Calculated properties

crystal; symmetry; system; functional; remark; result; measured
Sn₅CuO₆; P4mm; -; PBE+D3(BJ); -; formation enthalpy -1.19 eV/atom; -
ordered W₀.₅Mo₀.₅O₃; P2₁; +1% strain applied along the [100] axis; GGA-PBE; -; hole effective mass mh* harmonically averaged over directions 1.860 m₀; -
Ga6AlInP8; Pm; -1.6% uniaxial strain along [010]; GGA-PBE; -; "hole effective mass mh* harmonically averaged over directions 0.234 m₀; ΔE vs. the undeformed cell 2.251 meV atom⁻¹; uniaxial stress σ (positive in tension) -2.020 GPa"; -
Ge₂ZrTiO₆; Pmm2; -; r²SCAN; -; calculated lowest direct band-gap energy E_dir 2.418 eV; -
Mn₃Ca₂Ba₂HgO₈; P4/mmm; -; SevenNet-0 (machine-learned potential); -; average volume per atom 17.1 Å³/atom; -
Ir₃LaGeSi; P6/mmm; -3% (0001) biaxial strain; GGA-PBEsol; -; "ΔE vs. the undeformed cell 38.22 meV atom⁻¹; mean in-plane stress (negative in compression) -12.26 GPa"; -
hcp Fe; -; -; LDA; -; "DOS near EF (about ±0.2 eV) 1.137 states/eV per atom; mean Fermi velocity ⟨vF⟩ 3.948 10⁵ m/s"; -
orthorhombic BaF2; Pnma; -; vdW-DF; without LO-TO splitting; highest optical phonon frequency at Γ 326 1/cm; BaF2 (fluorite, Fm-3m): highest zone-centre phonon 240.9 cm⁻¹ (single crystal, 300 K, Raman spectroscopy)
VPd3Ni2SiGe2; Pm; +1.2% biaxial strain in the (001) plane; revPBE; -; "DOS near EF (about ±0.2 eV) 0.635 states/eV per atom; spin polarization P close to the Fermi level -14.79 %; largest on-site spin moment 1.319 μ_B"; -
ZrSeTe; -; two-dimensional crystal; LDA; -; DOS near EF (about ±0.2 eV) 0.257 states/eV per atom; -
SiO₂; C222₁; -4.5% (100) biaxial strain; GGA-PBEsol; -; electron effective mass m* 0.53 m₀; SiO2 (amorphous): electron mass 0.5 m_e (film, tunnelling effective mass, thermally grown thin oxide, Fowler-Nordheim tunnelling)
YSb; Fm-3m; keeping the YAs lattice; GGA-PBEsol; without LO-TO splitting; highest optical phonon frequency at Γ 232 1/cm; -
ordered Sc₀.₅Ga₀.₅N; R-3m; keeping the ScInN₂ lattice; r²SCAN; -; hole effective mass mh* harmonically averaged over directions 0.601 m₀; -
GaIn5N6; Cm; -; GGA-PBE; -; "crystallographic density Dx 6.574 g/cm3; ⟨dNN⟩ 2.110 Å; cell length a 12.94 Å; b lattice parameter 3.516 Å; cell length c 8.368 Å; conventional unit cell angle β 105.0 °"; -
monoclinic VAg₃O₄; -; +1.5% (001) biaxial strain; GGA-PBEsol; -; calculated energy band gap 0.85 eV; -
InGe2TaO6; P4/mmm; -; r2SCAN+rVV10; -; electron effective mass m* 0.28 m₀; -
SnTiS₃Te; P3m1; +1% (0001) biaxial strain; LAK; -; calculated energy band gap 0.00 eV; -
Li₂I₃; R-3c; -; SevenNet-l3i5 (machine-learned potential); -; formation enthalpy -0.98 eV/atom; -
GaZrSrSb; Amm2; +2% axial strain along [100] at fixed cross-section; GGA-PBE; -; calculated energy band gap 0.00 eV; -
AlAgSSe; R3m; +1.5% (0001) biaxial strain; HSEsol; -; calculated lowest direct band-gap energy E_dir 0.246 eV; -
SnZrCaPbO₆; F-43m; -; GGA-PBEsol; -; calculated energy band gap 3.21 eV; -
NiO; P4₂/mmc; -; GGA-PBEsol; -; formation enthalpy -0.93 eV/atom; NiO (Fm-3m): formation enthalpy -244 kJ/mol (298 K)
ordered Mo₀.₅W₀.₅N; P-6m2; -; GGA-PBEsol; -; average volume per atom 10.0 Å³/atom; -
AgSbSeTe; P3m1; +2% biaxial strain in the (0001) plane, other dimensions held; HSE06@PBE; doubtful: the step to a band edge, which was taken from another method's bands, may not hold here; calculated energy band gap 0.51 eV; -
WS₂; -; two-dimensional crystal; PET-OMAD-S (machine-learned potential); -; lowest ω_opt(Γ) (< 0 if imaginary) 276.0 1/cm; -
Y₂O₂Se; P-3m1; +1% strain applied along the [0001] axis; LAK; -; electron effective mass m* 0.67 m₀; -
Ni₆CoMn; Pmm2; -; GGA-PBE; -; "cell length a 4.076 Å; b lattice parameter 5.016 Å; cell length c 4.363 Å; crystallographic density Dx 8.675 g/cm3; ⟨dNN⟩ 2.474 Å; distance from nickel to the closest atom in its first coordination shell 2.445 Å"; -
WSSe; P-6m2; at 4.5 GPa; GGA-PBE; -; calculated energy band gap 0.33 eV; WSSe (P3m1): optical gap 1.89 eV (film, 1 layer, 4 K, reflectance contrast and photoluminescence)
Sn₂GeSiO₈; P2/m; -; GGA-PBEsol; -; average volume per atom 10.4 Å³/atom; -
ordered Hf₀.₂₅Ti₀.₇₅Si; Pmn2₁; -0.5% (001) biaxial strain; LDA; -; "cell length a 3.608 Å; b lattice parameter 12.93 Å; cell length c 5.007 Å; crystallographic density Dx 6.178 g/cm3; ⟨dNN⟩ 2.465 Å; distance from silicon to the closest atom in its first coordination shell 2.380 Å"; -
ordered AlSb₀.₇₅As₀.₂₅; Amm2; -0.8% (001) biaxial strain; PBE+D3; -; "ΔE vs. the undeformed cell 0.991 meV atom⁻¹; mean in-plane stress (negative in compression) -0.713 GPa"; -
ZnGeN₂; R3m; -; PBE+D3(BJ); -; "elastic stiffness c44 67.97 GPa; Poisson's ratio from the Hill-averaged bulk and shear moduli 0.284; isotropic aggregate VP 6.572 km/s; speed of sound (shear waves, polycrystal) 3.608 km/s; elastic-constant Debye temperature TD 525.4 K"; -